formula, space group, theory, result, experiment
NaAuS, Cmcm, DFT (r2SCAN), optical permittivity ε_opt 5.20, -
rhombohedral strontium uranate, -, DFT (r2SCAN), optical permittivity ε_opt 5.63; wavenumber of the lowest optical phonon at the Γ point 126 cm^-1; highest phonon frequency at Γ with the non-analytical term correction 751 cm^-1; lowest polar phonon frequency 126 cm^-1; birefringence in the static limit 1.17, -
monoclinic LiIn(CO3)2, #15, hybrid DFT (HSE06), optical permittivity ε_opt 2.75; wavenumber of the lowest optical phonon at the Γ point 59 cm^-1; highest phonon frequency at Γ with the non-analytical term correction 1679 cm^-1, -
BaSrTi2O6, Pmm2, DFT (r2SCAN), optical permittivity ε_opt 5.40; wavenumber of the lowest optical phonon at the Γ point 95 cm^-1; highest phonon frequency at Γ with the non-analytical term correction 779 cm^-1; average frequency of the IR-active modes 123 cm^-1, "Ba0.5Sr0.5TiO3 (alloy, Pm-3m): electronic permittivity = 5.48 (298 K, square of refractive index, film deposited at 50% OMR, refractive index squared)"
cubic K2LiBF6, #225, DFT (r2SCAN), "optical permittivity ε_opt 2.15; lowest optic-mode frequency ω_opt,min -210 cm^-1; highest phonon frequency at Γ with the non-analytical term correction 697 cm^-1", -
monoclinic iridium(III) iodide, #12, DFT (r2SCAN), optical permittivity ε_opt 6.97, -
orthorhombic Sc2WO6, #18, DFT (r2SCAN), optical permittivity ε_opt 4.85; wavenumber of the lowest optical phonon at the Γ point 61 cm^-1; highest phonon frequency at Γ with the non-analytical term correction 849 cm^-1; average frequency of the IR-active modes 205 cm^-1, -
orthorhombic cadmium titanate, #33, DFT (r2SCAN), optical permittivity ε_opt 6.15; wavenumber of the lowest optical phonon at the Γ point 84 cm^-1; highest phonon frequency at Γ with the non-analytical term correction 785 cm^-1, -
Ruddlesden-Popper Sr2TiO4, I4/mmm, DFT (r2SCAN), optical permittivity ε_opt 4.55; wavenumber of the lowest optical phonon at the Γ point 117 cm^-1; highest phonon frequency at Γ with the non-analytical term correction 727 cm^-1, "electronic permittivity = 4.5 (powder, infrared reflectivity fit)"
monoclinic Y2Ti3MoO12, #14, DFT (r2SCAN), "optical permittivity ε_opt 5.71; lowest optic-mode frequency ω_opt,min 60 cm^-1; highest phonon frequency at Γ with the non-analytical term correction 892 cm^-1", -
Ga2(CN2)3, R-3c, DFT (r2SCAN), optical permittivity ε_opt 4.21; wavenumber of the lowest optical phonon at the Γ point 65 cm^-1; highest phonon frequency at Γ with the non-analytical term correction 2275 cm^-1; lowest polar phonon frequency 200 cm^-1; birefringence in the static limit 1.70, -
Li3Y(BO3)2, P21/c, DFT (r2SCAN), optical permittivity ε_opt 2.82; wavenumber of the lowest optical phonon at the Γ point 86 cm^-1; highest phonon frequency at Γ with the non-analytical term correction 1390 cm^-1; average frequency of the IR-active modes 179 cm^-1, -
rhombohedral lithium hexafluorotantalate, #148, DFT (r2SCAN), optical permittivity ε_opt 2.13; wavenumber of the lowest optical phonon at the Γ point 86 cm^-1; highest phonon frequency at Γ with the non-analytical term correction 700 cm^-1, -
KAsF6, R-3, DFT (r2SCAN), optical permittivity ε_opt 1.97; wavenumber of the lowest optical phonon at the Γ point 65 cm^-1; highest phonon frequency at Γ with the non-analytical term correction 734 cm^-1, -
rhombohedral LuCuS2, #160, DFT (r2SCAN), optical permittivity ε_opt 7.45; wavenumber of the lowest optical phonon at the Γ point 43 cm^-1; highest phonon frequency at Γ with the non-analytical term correction 368 cm^-1; average frequency of the IR-active modes 139 cm^-1, -
Ba2PbZrO6, P4/nbm, DFT (r2SCAN), optical permittivity ε_opt 5.31; wavenumber of the lowest optical phonon at the Γ point 31 cm^-1; highest phonon frequency at Γ with the non-analytical term correction 776 cm^-1; average frequency of the IR-active modes 139 cm^-1, -